First-principles data

Measurements on Pt3Sn (Pm-3m) at ambient pressure find a melting point of 1406 °C (approximate, congruent, thermal analysis). With r2SCAN meta-GGA, we obtain for L12 Pt3Sn (pressure: 5 GPa) a density of states within about 0.2 eV of the Fermi level of 0.277 states/eV per atom, a mean Fermi velocity of 3.330 10⁵ m/s and a melting point of 1495 K.

Calculations on hexagonal RuTiSn [P63mc, no. 186] (at the lattice parameters of CuTiSn) with DFT (PBE) yield a density of states within about 0.2 eV of the Fermi level of 0.842 states/eV per atom.

Calculations on tetragonal Mo2ZrCN2 [I4/mmm, no. 139] with DFT (PBEsol) yield a density of states within about 0.2 eV of the Fermi level of 0.551 states/eV per atom, a Drude plasma energy (mean over directions) of 5.383 eV, a Drude plasma energy (in the basal plane) of 6.013 eV, a Drude plasma energy (along c) of 3.823 eV, a resistivity times mean free path, ρλ (mean over directions) of 8.405 10⁻¹⁶ Ω m² and a resistivity times mean free path, ρλ (in the basal plane) of 7.303 10⁻¹⁶ Ω m².

With r2SCAN meta-GGA, we obtain for HgSiN2 [P3m1] (+2.4% biaxial strain in the (11-20) plane) (remark: doubtful) a density of states within about 0.2 eV of the Fermi level of 0.103 states/eV per atom.

Calculations on hexagonal TaSe2 [P63/mmc, no. 194] with DFT-LDA yield a density of states within about 0.2 eV of the Fermi level of 0.820 states/eV per atom.

With DFT-LDA, we obtain for fluorite-type SnO2 [Fm-3m, no. 225] a density of states within about 0.2 eV of the Fermi level of 0.050 states/eV per atom.

Calculations on monoclinic Zr2V2WRe [C2/m, no. 12] ([010], [100] shear strain component = +3%) with PW91 yield a density of states within about 0.2 eV of the Fermi level of 0.803 states/eV per atom.

Experimentally, unstrained FeNi (alloy, Fm-3m) has an ordered moment of 2.6 μB (for Fe, neutron diffuse scattering). Calculations on tetragonal FeNi [P4/mmm, no. 123] (at the lattice parameters of FePd) with DFT-LDA yield a density of states within about 0.2 eV of the Fermi level of 0.920 states/eV per atom, a mean Fermi velocity of 3.739 10⁵ m/s, a spin polarisation near the Fermi level of -62.56 % and a largest spin moment on one atom of 2.847 μB.

Calculations on L1₁-ordered PtCu with revTPSS yield a density of states within about 0.2 eV of the Fermi level of 0.434 states/eV per atom and a mean Fermi velocity of 7.306 10⁵ m/s.

With DFT-LDA, we obtain for full-Heusler Co2FeAl (remark: doubtful) a density of states within about 0.2 eV of the Fermi level of 0.281 states/eV per atom and a spin polarisation near the Fermi level of 51.73 %.

Calculations on monoclinic Pt3IrGe2Si2 [Pm, no. 6] (biaxial ε∥ = +1.5%, (010) plane) with DFT-LDA yield a density of states within about 0.2 eV of the Fermi level of 0.254 states/eV per atom.

With DFT (PBEsol), we obtain for orthorhombic TaHf2NbSi4 [Pmmm, no. 47] a density of states within about 0.2 eV of the Fermi level of 0.471 states/eV per atom.

With DFT (PBEsol), we obtain for hexagonal TiAs [P63/mmc, no. 194] (biaxial ε∥ = -2%, (0001) plane) a density of states within about 0.2 eV of the Fermi level of 0.427 states/eV per atom.

Calculations on NbSe2 [P63/mmc] with GFN1-xTB (tight binding) yield a density of states within about 0.2 eV of the Fermi level of 1.451 states/eV per atom.

With DFT (PBEsol), we obtain for trigonal GaB2N2As [P3m1, no. 156] (pressure: 7.5 GPa) a density of states within about 0.2 eV of the Fermi level of 0.064 states/eV per atom.

Calculations on tetragonal MnFeNi6 [P4/mmm, no. 123] with DFT (PBE) yield a density of states within about 0.2 eV of the Fermi level of 0.648 states/eV per atom, a spin polarisation near the Fermi level of -40.64 % and a largest spin moment on one atom of 3.525 μB.

Calculations on cubic Sn3Sb2 [Pn-3m, no. 224] with DFT (PBEsol) (remark: doubtful: the k-mesh, or the interpolation on it, may be too coarse) yield a density of states within about 0.2 eV of the Fermi level of 0.309 states/eV per atom.

Calculations on monoclinic GaVS2Se2 [P2/m, no. 10] with PBE+D3(BJ) yield a density of states within about 0.2 eV of the Fermi level of 0.517 states/eV per atom, a spin polarisation near the Fermi level of 23.78 % and a largest spin moment on one atom of 0.466 μB.

With DFT (PBEsol), we obtain for tetragonal NbZrO4 [P-4m2, no. 115] (biaxial ε∥ = -1.5%, (110) plane) a density of states within about 0.2 eV of the Fermi level of 0.631 states/eV per atom.

With revPBE, we obtain for Fe3CoPtNi [P4mm] (+1% biaxial strain in the (001) plane, other dimensions held) a density of states within about 0.2 eV of the Fermi level of 0.888 states/eV per atom, a spin polarisation near the Fermi level of -64.12 % and a largest spin moment on one atom of 2.834 μB.

With DFT (PBE), we obtain for MnP-type PtSi (+0.8% axial strain in the [001] direction) a density of states within about 0.2 eV of the Fermi level of 0.239 states/eV per atom, an energy relative to the unstrained cell of 0.551 meV/atom and a uniaxial stress, positive in tension of 1.440 GPa.

Calculations on Ag3As [Pmm2] (+1% biaxial strain in the (001) plane) with r2SCAN meta-GGA yield a density of states within about 0.2 eV of the Fermi level of 0.300 states/eV per atom, a mean Fermi velocity of 7.460 10⁵ m/s, an energy relative to the unstrained cell of 1.025 meV/atom and a mean in-plane stress, positive in tension of 0.887 GPa.

With DFT (PBE), we obtain for rhombohedral Fe2NF [R-3m, no. 166] a density of states within about 0.2 eV of the Fermi level of 0.659 states/eV per atom, a mean Fermi velocity of 2.361 10⁵ m/s, a spin polarisation near the Fermi level of -41.60 % and a largest spin moment on one atom of 1.599 μB.

With DFT-LDA, we obtain for rhombohedral Ti3Nb2N5 [R-3m, no. 166] (pressure: 3 GPa) a density of states within about 0.2 eV of the Fermi level of 0.406 states/eV per atom.